Simulation summary

ordered In₀.₂₅Al₀.₇₅Sb₀.₂₅As₀.₇₅ [P1, No. 1] | r2SCAN+SOC (remark: doubtful: it includes the strain energy of another functional's geometry) | formation energy: -0.46 eV per atom
La2Rh2SiGeN2 [Imma], at 5 GPa | DFT-r2SCAN | atomic volume: 16.4 A^3/atom
V₂TiN [P4/nmm, No. 129] | DFT-HSE06 | formation energy: -0.98 eV per atom
U2Cu4As5 [I4/mmm] | DFT-PBEsol | formation energy: -0.34 eV per atom
MnCuO₂ [P1̄, No. 2], -1% [100] uniaxial strain | DFT-PBEsol | largest on-site spin moment: 3.466 μ_B | strain energy Es: 0.729 meV per atom | applied uniaxial stress (σ > 0 for tension): -1.897 GPa; vs measured: unstrained MnCuO2 (triclinic, magnetically ordered, P-1): ordered moment 3.05 μB (powder, for Mn, earlier neutron diffraction)
spinel Ga₂CdO₄ [Fd3̄m, No. 227], at 4 GPa | DFT-r2SCAN | me*: 0.24 mₑ
Pb₃Mg₂Se₃S₂ [Imm2, No. 44], -0.75% [100] uniaxial strain | SevenNet-0 (machine-learned potential) | atomic volume: 25.3 A^3/atom
MoNb₂O₈ [Cmm2, No. 35] | DFT-HSE06 (remark: doubtful: it includes the strain energy of another functional's geometry) | formation energy: -2.47 eV per atom
In4Al2NAs5 [P3m1], -2% biaxial strain in the (0001) plane | DFT-PBEsol | atomic volume: 23.4 A^3/atom
ordered Mg₀.₂₅Hg₀.₇₅S [P4̄3m, No. 215] | HISS | me*: 0.15 mₑ
CrGa [P21] | TM | net magnetization: 0.00 μ_B/atom
HgS [P3m1, No. 156] | DFT-r2SCAN | atomic volume: 26.1 A^3/atom; vs measured: HgS (F-43m): volume 25.05 Å³/atom (diffraction)